DFT results

* Si2CGe (space group P63mc), -2.25% biaxial strain in the (0001) plane: GFN1-xTB (tight binding) electronic density of states near the Fermi level (within about 0.2 eV) 0.092 states/eV per atom, strain energy per atom 12.61 meV/atom, mean biaxial stress (tension positive) -5.394 GPa
* monoclinic CaZnIn (space group C2/m, No. 12): r2SCAN In-site bond length averaged over the 4 nearest neighbours 2.851 Å
* Zn6SeSTe4 (space group I222), -0.8% biaxial strain in the (010) plane: RS-DDH calculated direct band gap 1.098 eV
* orthorhombic Li2Ga (space group Cmcm, No. 63), uniaxial [010] strain of +1%: r2SCAN+SOC volume 15.3 Å³ per atom; vs measured: unstrained Li2Ga (Cmcm): volume = 15.83 Å³/atom (diffraction)
* tetragonal TiV5Sb2 (space group P-4m2, No. 115): r2SCAN volume 15.2 Å³ per atom
* orthorhombic Si3C (space group Pmn21, No. 31), (100) biaxial strain, ε = -1.5%: PBEsol unit-cell edge length a 3.391 Å, lattice parameter b 5.682 Å, c lattice constant 5.954 Å, ρ_calc 2.787 g/cm³, ⟨dNN⟩ 1.908 Å, shortest center-to-vertex distance in the Si coordination polyhedron 1.886 Å
* cubic YMgAl4 (space group F-43m, No. 216): PBEsol (remark: doubtful: two programs disagree under PBEsol) λep 1.016
* YCuSnS3 (space group Ama2): SevenNet-l3i5 (machine-learned potential) Hill shear modulus 17.74 GPa, E_VRH 46.31 GPa, isotropic Poisson ratio (VRH) 0.305, longitudinal wave velocity of the polycrystalline aggregate 3.701 km/s, transverse elastic wave velocity in the polycrystal 1.960 km/s, Debye temperature ΘD from the average sound velocity 232.7 K
* tetragonal ZrTi2Mo (space group P4/mmm, No. 123): optB88-vdW electronic density of states near the Fermi level (within about 0.2 eV) 1.611 states/eV per atom, Fermi velocity averaged over the Fermi surface 2.858 10⁵ m/s
* monoclinic NaAlSe2 (space group C2/c, No. 15), (001) biaxial strain, ε = +0.8%: PET-OMat-S+D3(BJ) (machine-learned potential) (remark: doubtful: it relaxed to a cell whose proportions differ from the given one's by over 8%) lowest optical-branch frequency at the BZ center (negative for an imaginary mode) 87.35 cm^-1
* monoclinic TlSbF6 (thallium hexafluoroantimonate) (space group C2/m, No. 12), (001) biaxial strain, ε = +1%: sX-LDA calculated band-gap energy 4.85 eV
* Ba3SrNb2O9 (space group P-3m1): r2SCAN+D3(BJ)-ATM heat of formation -3.21 eV/atom
* tetragonal ZnIn2 (space group I4/mcm, No. 140), using the AgIn2 cell parameters: WC electronic density of states near the Fermi level (within about 0.2 eV) 0.378 states/eV per atom
* rhombohedral NaSbTe2 (space group R3m, No. 160): PBEsol+D3 (remark: doubtful: it includes the strain energy of another functional's geometry) heat of formation -0.42 eV/atom
* L12 Pt3In (space group Pm-3m), +3.6% uniaxial strain along [001]: HSE06 volume 16.2 Å³ per atom; vs measured: unstrained Pt3In (Pm-3m): volume = 15.86 Å³/atom (diffraction)
* Fe2Co (space group I4/mmm), at 8 GPa: r2SCAN lowest optical-branch frequency at the BZ center (negative for an imaginary mode) 261.6 cm^-1